1. CuNi$_{3}$O$_{6}$ ($\bar{1}$21) surface [P$\bar{1}$, triclinic]: r²SCAN workfunction 5.83 eV
2. KInSe$_{2}$ [I$\bar{4}$2d, tetragonal]: r²SCAN calculated energy gap 1.86 eV; vs measured: KInSe2 (C2/c): band gap 2.71 eV (film, UV/visible spectroscopy)
3. Bi$_{4}$P$_{3}$S [Pm, monoclinic]: r2SCAN+rVV10 calculated density 7.89 g cm⁻³, energy above the convex hull of competing phases 116 meV per atom, atomisation energy per atom 2.96 eV atom⁻¹, total density of states (TDOS) at E$_{F}$ 0.34 per eV per atom
4. perovskite yttrium manganite: r²SCAN ΔE$_{f}$ -3.03 eV atom⁻¹
5. Pr$_{2}$Ni$_{2}$Cd [P4/mbm, tetragonal]: r2SCAN with the coupling to phonons γ (r2SCAN) 10.80 mJ/(mol K²)
6. HfTaN [P3m1, trigonal], spin-orbit: if heavy: Eliashberg theory (on r2SCAN's linear response, with PBEsol's spin-orbit correction) r2SCAN superconducting transition temperature from isotropic Eliashberg theory including any spin-orbit correction 0.0 K, anisotropic Migdal–Eliashberg critical temperature T$_{c}$ (r²SCAN, SOC-corrected where applicable) 0.0 K, EPC constant λ 0.22, ω$_{ln}$ 23.5 meV, electronic heat capacity coefficient calculated with r2SCAN, after any correction for spin-orbit interaction 1.61 mJ/(mol K²), electron–phonon coupling constant times mean square phonon energy (r2SCAN, including any spin–orbit correction) 300 meV²
7. PaZnGa [P6$_{3}$/mmc, hexagonal]: r²SCAN ΔE$_{f}$ -0.28 eV atom⁻¹
8. MgRhP [P63/mmc]: r2SCAN+rVV10 shear elastic modulus 14 GPa, Young modulus 41 GPa
9. pyrite-type CdSe$_{2}$: AMSET without the carriers' screening of phonons (r2SCAN's bands fitted to HSE06's, with spin-orbit coupling) relative contribution of polar optical phonons to hole scattering in the pure crystal at 600 K 97 %, AMSET p-type PF_best/PF_worst at 600 K and the optimal doping for the best axis 1.0, (S²σ)_max for hole doping along the highest-PF axis (AMSET, T = 600 K) 21.0 μW/(cm K²), AMSET electrical conductivity at 600 K for a hole concentration of 10¹⁹ cm⁻³ 31 S/cm, μ$_{h}$ (p = 10¹⁹ cm⁻³, 600 K, AMSET) 19 cm²/(V s)
10. GdSeF [P4/nmm], anion: Se: r²SCAN ΔE$_{rxn}$ for hydrolytic decomposition yielding H$_{2}$Se -0.47 eV per H₂O
11. BaCrN$_{2}$ [P4/nmm, tetragonal]: r²SCAN (remark: the magnetic order is undecided) net spin moment 0.50 μB per atom
12. PbZrO$_{4}$ [P2/c, monoclinic]: a learned potential, harmonic, on a structure that the potential relaxed and DFT didn't lowest zone-center optical phonon frequency (MLIP, imaginary shown as negative) 102 cm^-1, highest Γ-point phonon frequency without LO-TO splitting (machine-learning potential) 725 cm^-1, lowest cell-doubling zone-boundary phonon frequency (MLIP, imaginary modes shown as negative) 60 cm^-1, frequency of the most unstable phonon mode with a machine-learned interatomic potential (negative, or 0 if all modes are stable) 0 cm^-1, highest phonon wavenumber calculated with a machine-learning force field 763 cm^-1, mean phonon frequency ⟨ω⟩ (MLIP) 344 cm^-1
13. MgCdZn2Se4 [I-4]: r2SCAN+rVV10 shear elastic modulus 21 GPa, Young modulus 57 GPa
14. Nd$_{3}$As$_{2}$Se [Immm, orthorhombic]: linear response in r2SCAN EPC constant λ 0.24
15. CaNiSn3 [Cmmm]: r²SCAN calculated density 6.30 g cm⁻³, energy above the convex hull of competing phases -2 meV per atom, atomisation energy per atom 3.69 eV atom⁻¹, total density of states (TDOS) at E$_{F}$ 0.32 per eV per atom
16. AgCdAlTe3 [Cm]: HSE06 calculated smallest direct gap 1.30 eV, calculated fundamental gap including spin–orbit effects 1.17 eV